Benchmark for Cu2CoB2O6 (P21/c)

Volume. Calculations give 9.85 Å³/atom with r2SCANh and 9.95 Å³/atom with r2SCAN+U. In the lab it is 9.90 Å³/atom (diffraction).